Calculated properties

formula & symmetry & case & functional & remark & result & expt. \\
\hline
LaGeN2F & Cmcm & - & DFT-LDA & - & calculated band gap 1.42 eV & - \\
Ti3Cu4Ga2 & P-62m & - & DFT (PBEsol) & - & density of states within about 0.2 eV of the Fermi level 0.668 states/eV per atom; shear modulus (Hill average) 53.64 GPa; Young's modulus (Hill average) 143.3 GPa; elastic constant C11 223.1 GPa; elastic constant C12 81.96 GPa; elastic constant C13 135.9 GPa & - \\
AgInI4 & I-4 & at 3 GPa & HISS+SOC & - & lowest optical phonon at the zone centre (negative if imaginary) 38.69 cm⁻¹ & - \\
ordered Mo0.5W0.5Se1.75S0.25 & Cm & -1% [001] uniaxial strain & DFT-LDA & - & calculated smallest direct gap 1.116 eV & - \\
ordered Ga0.8Al0.2Sb0.8As0.2 & I-4m2 & - & HISS+SOC & - & calculated smallest direct gap 0.994 eV; hole mass (harmonic mean over directions) 0.116 m_e & - \\
NbNiAl & F-43m & - & DFT (PBEsol) & - & formation energy -0.36 eV per atom & - \\
ScMn2Si2 & I4/mmm & lattice fixed to that of ErMn2Si2 & MACE-MPA-0 (machine-learned potential) & without LO-TO splitting & highest zone-center phonon 357 cm⁻¹ & - \\
Ca2In2O5 & I-42m & - & r2SCAN+D4 & without LO-TO splitting & highest zone-center phonon 673 cm⁻¹ & - \\
SnPt2Se6 & P-3m1 & - & r2SCAN+D3(BJ) & - & lowest optical phonon at the zone centre (negative if imaginary) 21.05 cm⁻¹ & - \\
cubic SnO2 & Pa-3 & shear strain of +2.25% between the [110] and [001] directions & rigid-ion Morse (force field) & - & lowest optical phonon at the zone centre (negative if imaginary) 123.3 cm⁻¹ & - \\
half-Heusler ZrRhBi & - & - & HSE06 hybrid DFT & - & calculated band gap 1.35 eV & - \\
TaNb3VN5 & P3m1 & - & TM & - & formation energy -1.25 eV per atom & - \\
Ge3S2Se4 & P3m1 & - & HSE06+D3(BJ) & - & calculated band gap 0.36 eV & - \\
Ag2Ni3Sn2 & R-3m & - & HISS+SOC & - & density of states within about 0.2 eV of the Fermi level 0.309 states/eV per atom & - \\
β-NaFeO2-type ZnGeN2 & - & under biaxial strain of +1.5% in the (001) plane & B3PW91 & - & calculated band gap 3.45 eV & unstrained ZnGeN2 (beta-NaFeO2-type orthorhombic, Pna21): band gap = 3.4 eV (powder, UV-vis diffuse reflectance) \\
rhombohedral BaBiO3 & R-3 & +1.6% [0001] uniaxial strain, lateral dimensions fixed & r2SCAN+D3(BJ) & - & energy relative to the unstrained cell 2.268 meV/atom; uniaxial stress, positive in tension 2.726 GPa & - \\
VMo & Cmmm & - & HSEsol & - & density of states within about 0.4 eV of the Fermi level 0.718 states/eV per atom & - \\
ordered SnS0.25Se0.5Te0.25 & C2/m & - & DFT (PBEsol) & - & volume 26.7 Å³ per atom & - \\
SnZrCl6 & R-3 & - & AM05 & without LO-TO splitting & highest zone-center phonon 319 cm⁻¹ & - \\
CaGeIn4S8 & R3m & - & SevenNet-0 (machine-learned potential) & - & lowest optical phonon at the zone centre (negative if imaginary) 36.99 cm⁻¹ & - \\
CsKPdH2 & R3m & - & DFT (PBEsol) & - & electron effective mass 0.77 electron masses & - \\
FeCo4Zn3 & P4/mmm & - & MACE-MPA-0 (machine-learned potential) & - & formation energy -0.01 eV per atom & - \\
K2PbHfTe4 & P2/m & at 1.5 GPa & HSE06 hybrid DFT & without LO-TO splitting & highest zone-center phonon 162 cm⁻¹ & - \\
alpha-AgGaO2 & - & - & HSE06 hybrid DFT & - & calculated band gap 2.03 eV & band gap = 2.5 eV (3-layer polytype, powder, diffuse reflectance) \\